DFT results

crystal & space group & system & functional & volume per atom [Å3/atom] & expt. \\
\hline
spinel ZnCr2Se4 & - & - & DFT (r2SCAN) & 20.9 & - \\
delta-MoN & P63mc & - & DFT (r2SCAN) & 10.0 & volume 10.01 Å³/atom (diffraction) \\
Dion–Jacobson layered perovskite CsSr2Nb3O10 & - & - & hybrid DFT (HSE06) & 14.9 & volume 14.71 Å³/atom (diffraction) \\
RhPdSn & Pnma & - & DFT (r2SCAN) & 16.2 & - \\
Ca2PdSi & Amm2 & - & DFT (r2SCAN) & 24.8 & - \\
VFeSb & P63/mmc & - & OFR2 & 14.4 & - \\
In4AsS3 & I4/mmm & - & DFT (r2SCAN) & 22.4 & - \\
SrCaCuGe3 & Fmmm & - & DFT (r2SCAN) & 22.7 & - \\
covellite CuS & P63/mmc & - & DFT (r2SCAN) & 16.8 & volume 16.97 Å³/atom (diffraction) \\
matlockite-type barium bromide fluoride & P4/nmm & - & DFT (r2SCAN) & 25.5 & volume 25.20 Å³/atom (diffraction) \\
phosphoryl dibromide fluoride & P21/c & - & HSE06+D3 & 23.8 & - \\
K2BaTa2O7 & I4/mmm & - & DFT (r2SCAN) & 14.7 & - \\
LaAuSb2 & P4/nmm & non-spin-polarized & r²SCAN+rVV10 & 26.1 & LaAuSb2 (P4/nmm): volume 25.66 Å³/atom (diffraction) \\
antiperovskite La3AlN & Pm-3m & - & DFT (r2SCAN) & 26.5 & - \\
Mn6N & C2/m & - & DFT (r2SCAN) & 13.2 & - \\
BiInS3 & P21/m & - & r²SCAN+rVV10 & 26.9 & - \\
V4GaC2 & Cmcm & - & DFT (r2SCAN) & 11.2 & - \\
rock-salt thorium(IV) carbide & - & - & DFT (PBEsol) & 18.6 & - \\
Ruddlesden–Popper Sr3V2O7 & I4/mmm & no spin & r²SCAN+U & 12.3 & - \\
TiV3 & Fm-3m & non-spin-polarized & DFT (r2SCAN) & 14.1 & - \\
YPtGa & Pnma & - & DFT (r2SCAN) & 19.4 & - \\
HfTaC2 & R-3m & - & DFT (r2SCAN) & 11.7 & - \\
potassium pentafluorobismuthate(III) & Pnma & - & r²SCAN+rVV10 & 16.8 & - \\
Ti5Te4 & I4/m & - & r²SCAN+rVV10 & 22.4 & volume 21.65 Å³/atom (diffraction) \\
TiCrC2 & P63/mmc & - & DFT (PBEsol) & 8.9 & - \\
BeCdSi2As4 & I-4 & - & DFT (r2SCAN) & 21.4 & - \\
V8Co & I4/mmm & - & DFT (r2SCAN) & 12.8 & - \\
B1 lanthanum monoantimonide & - & non-spin-polarized & r²SCAN+rVV10 & 34.9 & LaSb (Fm-3m): volume 33.93 Å³/atom (diffraction) \\
In2O3 & Pbcn & - & r²SCAN+rVV10 & 12.2 & In2O3 (R-3c): volume 12.61 Å³/atom (diffraction) \\
Lu2O3 & Ia-3 & - & DFT (r2SCAN) & 13.9 & volume 14.04 Å³/atom (diffraction) \\
Ca5MnO6 & C2/m & - & hybrid DFT (HSE06) & 13.3 & - \\
ThGeTe & I4/mmm & - & DFT (r2SCAN) & 27.4 & - \\